Compound & Space group & Case & measured & Theory & Remark & Result \\
\hline
Hf3CrN4 & Pm-3m & - & - & SevenNet-l3i5 (machine-learned potential) & - & bulk modulus B$_{0}$ 239 GPa \\
CsGeI$_{3}$ & No. 160 & (11$\bar{2}$0) plane strained biaxially by +0.5% & unstrained CsGeI3 (R3m): volume = 42.79 Å³/atom (293 K, diffraction) & GGA-PBEsol & - & volume 42 Å³ per atom \\
Li$_{6}$O$_{2}$ClBr & No. 123 & (001) plane strained biaxially by +2% & - & GGA-PBEsol & without LO-TO splitting & highest Γ-point phonon frequency 597 1/cm \\
VPtNi & Imm2 & -3.6% biaxial strain in the (010) plane & - & GGA-PBE & - & lattice parameter a 2.591 Å; lattice constant b 3.830 Å; length of lattice vector c 7.732 Å; ρ 13.19 g cm⁻³; avg. NN distance r$_{NN}$ 2.571 Å; distance from nickel to the closest atom in its first coordination shell 2.581 Å \\
h-BN & - & -2% [1$\bar{1}$00] uniaxial strain & - & rev-vdW-DF2 & - & strain energy per atom 9.736 meV atom⁻¹; uniaxial stress (tension positive) -17.31 GPa \\
CSi$_{3}$ & No. 160 & - & - & DFT-LDA & - & N(E) within ~0.2 eV of E$_{F}$ 0.199 states/eV per atom; ⟨v$_{F}$⟩ 7.775 10⁵ m/s \\
zinc-blende CdS & F-43m & +1.5% biaxial strain in the (111) plane & unstrained CdS (cubic, F-43m): band gap = 2.41 eV & GW (G0W0@PBE) & - & theoretical smallest direct gap 1.661 eV \\
Ga3AlN4 & Cm & +1.5% uniaxial strain along [001] & - & GGA-PBEsol & - & longest center-to-vertex distance in the Ga coordination polyhedron 1.966 Å; average lateral strain -0.357 % \\
yttrium lutetium gallium oxide (YLuGa$_{2}$O$_{6}$) & No. 121 & P = 5 GPa & - & GGA-PBE & - & lattice parameter a 5.336 Å; length of lattice vector c 7.598 Å; ρ 7.665 g cm⁻³; avg. NN distance r$_{NN}$ 2.011 Å; distance from gallium to the closest atom in its first coordination shell 1.900 Å; longest center-to-vertex distance in the Ga coordination polyhedron 1.973 Å \\
zinc-blende CuI & - & - & band gap = 3.0 eV (approximate) & DFT-LDA & - & theoretical smallest direct gap 1.607 eV \\
w-InN & - & - & bulk modulus = 144 GPa (wurtzite, X-ray diffraction) & DFT-LDA & - & bulk modulus B$_{0}$ 134 GPa \\
Ni-In compound NiIn$_{2}$ & No. 164 & - & - & r²SCAN & - & theoretical band gap E$_{g}$ 0.0 eV \\
CdMnTe2 & Cm & -0.75% biaxial strain in the (001) plane & - & GGA-PBEsol & - & longest center-to-vertex distance in the Cd coordination polyhedron 2.808 Å; ε$_{zz}$ (z normal to the (001) plane) 0.720 % \\
Sr2MnCoO6 & P4/mmm & - & - & GGA-PBE & - & formation enthalpy -2.0 eV/atom \\
In$_{3}$GaSbAs$_{3}$ & No. 6 & (001) plane strained biaxially by -0.75% & - & GGA-PBE & - & strain energy per atom 1.006 meV atom⁻¹; average in-plane normal stress (+ tensile, − compressive) -0.701 GPa \\
Ti2RuIrO8 & Cmm2 & - & - & SevenNet-0 (machine-learned potential) & without LO-TO splitting & highest Γ-point phonon frequency 697 1/cm \\
Ga-Bi compound GaBi & No. 166 & - & - & r²SCAN & doubtful: it includes the strain energy of another functional's geometry & energy relative to the CsCl-type phase 46.76 meV atom⁻¹ \\
aluminum zirconium niobium oxide (AlZr$_{2}$NbO$_{8}$) & No. 82 & -3% [001] uniaxial strain, lateral dimensions fixed & - & r²SCAN & - & electron effective mass 1.35 mₑ \\
Pb3S2Se & P-3m1 & - & - & AM05 & doubtful & electron effective mass 0.14 mₑ \\
lithium tin tungsten sulfide (Li$_{2}$SnWS$_{6}$) & No. 146 & - & - & PET-OMat-S (machine-learned potential) & - & formation enthalpy -0.6 eV/atom \\
potassium niobium chloride (KNbCl$_{6}$) & No. 216 & (001) plane strained biaxially by +1.6% & - & SevenNet-l3i5+D3(BJ) (machine-learned potential) & - & volume 30 Å³ per atom \\
strontium copper cobalt nitride (Sr$_{4}$CuCoN$_{4}$) & No. 12 & (001) plane strained biaxially by +0.5% & - & r²SCAN & - & volume 18 Å³ per atom \\
Hg2CrO4 & I4/mmm & - & - & r²SCAN & - & total magnetic moment per atom 0.2 μ_B/atom \\
TiSiC2 & P63mc & +3% biaxial strain in the (0001) plane & - & PET-OMAD-S (machine-learned potential) & - & volume 12 Å³ per atom \\
Zr5AgSb3 & P63/mcm & - & - & GGA-PBE & - & lattice parameter a 8.727 Å; length of lattice vector c 5.898 Å; ρ 7.933 g cm⁻³; avg. NN distance r$_{NN}$ 2.915 Å; distance from antimony to the closest atom in its first coordination shell 2.970 Å; longest center-to-vertex distance in the Sb coordination polyhedron 3.103 Å \\
half-Heusler YPdBi & - & - & - & MACE-MPA-0 (machine-learned potential) & - & volume 25 Å³ per atom \\
Na$_{4}$MgTe$_{2}$Cl$_{2}$ & No. 139 & -1.5% [110] uniaxial strain & - & GGA-PBE & - & volume 26 Å³ per atom \\
gallium phosphide (GaP) & No. 216 & at the lattice parameters of GaAs & unstrained GaP (F-43m): highest zone-centre phonon = 364.8 cm⁻¹ (far-infrared ellipsometry) & PBE+D3(BJ) & without LO-TO splitting & highest Γ-point phonon frequency 306 1/cm \\
InAl$_{4}$P$_{3}$As$_{2}$ & No. 160 & (0001) plane strained biaxially by +2.4% & - & GGA-PBE & - & hole eff. mass (directional harmonic avg.) 0.268 mₑ; strain energy per atom 12.38 meV atom⁻¹; average in-plane normal stress (+ tensile, − compressive) 3.488 GPa \\
Ge$_{2}$SSe & No. 12 & - & - & MACE-MPA-0 (machine-learned potential) & without LO-TO splitting & highest Γ-point phonon frequency 200 1/cm \\
Nb$_{4}$As$_{3}$P & No. 1 & ordered P1 structure with 38% unlike-atom pairs & - & r2SCAN+D3(BJ)-ATM & doubtful: it includes the strain energy of another functional's geometry & ΔE relative to the Cm configuration 0.293 meV atom⁻¹ \\
MgZnGeO$_{4}$ & No. 74 & - & - & GGA-PBEsol & - & lattice parameter a 5.874 Å; lattice constant b 5.893 Å; length of lattice vector c 8.564 Å; ρ 5.071 g cm⁻³; avg. NN distance r$_{NN}$ 1.937 Å; distance from oxygen to the closest atom in its first coordination shell 1.871 Å \\